Calculated properties

| Formula | Symmetry | Case | Functional | Remark | Result | measured |
|---|---|---|---|---|---|---|
| Cu<sub>5</sub>Al<sub>6</sub> | Immm | lattice fixed to that of Pt<sub>5</sub>Al<sub>6</sub> | optB88-vdW | - | density of states within about 0.4 eV of the Fermi level 0.313 states/eV per atom | - |
| NbTa5Mo6 | Immm | +1.8% shear strain between [001] and [010] | HSE | - | density of states within about 0.4 eV of the Fermi level 0.634 states/eV per atom | - |
| Mn5Co6Ge | Immm | +1% uniaxial strain along [001] | r²SCAN | - | density of states within about 0.4 eV of the Fermi level 0.654 states/eV per atom; spin polarisation near the Fermi level 58.88 %; largest spin moment on one atom 3.153 μB; energy relative to the unstrained cell 1.163 meV/atom; uniaxial stress, positive in tension 3.184 GPa | - |
| NbCoNiAl | P-43m | - | WC | doubtful | density of states within about 0.4 eV of the Fermi level 0.756 states/eV per atom | - |
| VMo<sub>2</sub>TaSe<sub>8</sub> | P3m1 | - | PBEsol+SOC | - | density of states within about 0.4 eV of the Fermi level 0.312 states/eV per atom; largest spin moment on one atom 0.889 μB; largest orbital moment on one atom, in size 0.008 μB | - |
| Y<sub>2</sub>ScNi<sub>9</sub> | R-3m | at 4.5 GPa | BEEF-vdW | - | density of states within about 0.4 eV of the Fermi level 0.954 states/eV per atom; spin polarisation near the Fermi level -4.05 %; largest spin moment on one atom 0.052 μB | - |
| NbWCu2Al4 | #21 | atomic ordering with P-4m2 symmetry | SOGGA | - | density of states within about 0.4 eV of the Fermi level 0.607 states/eV per atom | - |
| Cu<sub>2</sub>Sn<sub>2</sub>Te<sub>3</sub> | P2<sub>1</sub>/c | at 1 GPa | GGA-PBEsol | - | density of states within about 0.4 eV of the Fermi level 0.307 states/eV per atom | - |
| CoNi<sub>3</sub>Si<sub>4</sub> | Pmc2<sub>1</sub> | - | rSCAN | - | density of states within about 0.4 eV of the Fermi level 0.267 states/eV per atom | - |
| LuPdAl | Pnma | -1.5% strain applied along the [001] axis | HSE | - | density of states within about 0.4 eV of the Fermi level 0.345 states/eV per atom; energy relative to the unstrained cell 1.010 meV/atom; uniaxial stress, positive in tension -1.251 GPa | - |
| CrPd<sub>2</sub> | Fmmm | - | DFT-LDA | - | density of states within about 0.4 eV of the Fermi level 0.911 states/eV per atom; largest spin moment on one atom 2.159 μB | - |
| Co6HfZrTiSi6 | Fmm2 | - | r²SCAN+rVV10 | - | density of states within about 0.4 eV of the Fermi level 0.503 states/eV per atom | - |
| Mn<sub>3</sub>Sn<sub>2</sub> | Pnma | +5.4% shear deformation between [100] and [010] | HSE | - | density of states within about 0.4 eV of the Fermi level 0.347 states/eV per atom; spin polarisation near the Fermi level -9.95 %; largest spin moment on one atom 4.370 μB | unstrained Mn3Sn2 (Pnma): ordered moment 3 μB (powder, for Mn, neutron diffraction at low temperature) |
| NbMoWReSe<sub>8</sub> | Pmm2 | (010) biaxial strain, ε = +1.5% | HSE12 | - | density of states within about 0.4 eV of the Fermi level 0.234 states/eV per atom | - |
| W2Rh2CoAl5 | P-1 | C2/m order | r²SCAN | - | density of states within about 0.4 eV of the Fermi level 0.415 states/eV per atom | - |
| VSn<sub>3</sub>S<sub>7</sub>Se | P3m1 | (0001) biaxial strain, ε = -1% | rVV10 | - | density of states within about 0.4 eV of the Fermi level 0.310 states/eV per atom; spin polarisation near the Fermi level 69.88 %; largest spin moment on one atom 1.183 μB; energy relative to the unstrained cell 1.690 meV/atom; mean in-plane stress, positive in tension -1.209 GPa | - |